Calculations on a neutral molybdenum antisite on the zirconium site (Mo_Zr) in C15 ZrMo2 in Fd-3m (24-atom cell, Mo-rich) with DFT (PBEsol) yield an E_f of 1.28 eV.
Calculations on Mg3CdH8 in Cmmm with DFT (PBE) yield a calculated band-gap energy of 2.31 eV.
Calculations on a sheet of GeSSe in P3m1 (2 layers) with r2SCAN+D3(BJ) yield an average distance from each atom to its closest neighbor of 2.465 Å, a thickness excluding van der Waals radii of 8.887 Å and an avg. interlayer spacing of 6.019 Å.
Experiment gives Hf2SSe3 (alloy, P-3m1) a band gap of 1.35 eV (300 K, optical absorption edge). With r2SCAN+rVV10, we obtain for Hf2SSe3 in Pm a calculated band-gap energy of 0.83 eV.
With r2SCAN+D3(BJ), we obtain for Ca2CuO3(001) surface in Immm (12.0 Å film) (remark: doubtful: it includes the strain energy of another functional's geometry) a surface energy σ of 1.16 J/m2.
Calculations on SnPtS4(110) surface in Imma (7.6 Å film) with DFT (PBE) (remark: doubtful: it includes the strain energy of another functional's geometry) yield a surface energy σ of 0.55 J/m2.
Calculations on the (110) surface of TiVSi4 in F222 (6.1 Å film) with DFT (PBE) yield an average distance from each atom to its closest neighbor of 2.455 Å, a distance between the top and bottom atomic planes of the slab of 5.228 Å and a shortest interatomic contact of 2.429 Å.
With AM05, we obtain for the (100) surface of FeTa2O6 in P42/mnm (4.8 Å film) a magnetic moment per atom of 0.44 Bohr magnetons per atom.
With PW91, we obtain for a 2D sheet of Ga6Se5S (remark: doubtful) an EA of 3.78 eV.
With DFT (PBEsol), we obtain for Cs5RbCl6 in P-3m1 a lattice parameter a of 4.832 Å and a c-axis length of 23.72 Å.
Calculations on Ag2Ni3Sn2(001) surface in C2/m (5.0 Å film) with DFT (PBEsol) yield a work function φ of 4.48 eV.
Calculations on an antimony atom occupying a tin lattice site (Sb_Sn) (site 1 of 4) in SnSi2 in P3m1 (1 in 12) with DFT (PBEsol) yield a mean density of states in a window of roughly ±0.4 eV centred on EF of 0.190 states/eV per atom.